| Compound | Space group | System | Functional | Remark | Result | expt. |
|---|---|---|---|---|---|---|
| Li₁₅Si₄ | No. 220 | neutral Si monovacancy (V_Si), Li-rich case, periodic cell with 38 atoms | GGA-PBE | doubtful: it includes the strain energy of another functional's geometry | E_f -0.06 eV | - |
| AgAl₄ | No. 12 | (100) face, 4.1 Å slab | EAM (force field) | - | γ_surf 1.13 J/m^2 | - |
| NiAl₅ | No. 10 | (001) face, 6.6 Å slab | r²SCAN | - | electronic DOS in a window of about ±0.2 eV centered on the Fermi energy 0.456 states/eV per atom | - |
| SnPb3S2Se2 | - | sheet | rSCAN | doubtful | ionization potential 4.64 eV | - |
| Fe₉In₂GeC₃ | No. 164 | - | LAK | - | net spin moment 1.26 μB/atom | - |
| BaSr₃Zr₂Sn₂O₁₂ | No. 107 | - | rigid-ion Morse (force field) | - | highest Gamma-point phonon wavenumber of the calculated cell 971.8 cm⁻¹ | - |
| AgCuSn | - | (001) thin film, thickness of about 13 Å, with substitution of the outermost Sn by Au | PBEsol+D3(BJ) | - | electronic DOS in a window of about ±0.2 eV centered on the Fermi energy 0.397 states/eV per atom | - |
| InMnPCl | No. 160 | - | LDA | - | electronic DOS in a window of about ±0.2 eV centered on the Fermi energy 0.610 states/eV per atom; average band velocity magnitude at EF 3.138 10⁵ m/s; degree of spin polarisation around EF -16.75 %; largest local spin magnetic moment μ_spin 3.232 Bohr magnetons | - |
| LaRu₃B₂ | No. 191 | - | GGA-PBE | - | electronic DOS in a window of about ±0.4 eV centered on the Fermi energy 0.729 states/eV per atom | - |
| ZnNiTe₂ | No. 164 | (10-10) face, 14.6 Å slab | r²SCAN | - | workfunction 4.90 eV | - |
| Sc4AlRu3 | Im-3m | - | r²SCAN | - | formation energy -0.58 eV per atom | - |
| α-MoO3 | Pnma | sheet, 1 layer | LDA | - | theoretical band gap 1.44 eV | bulk MoO3 (orthorhombic alpha-MoO3, Pnma): band gap = 3.2 eV |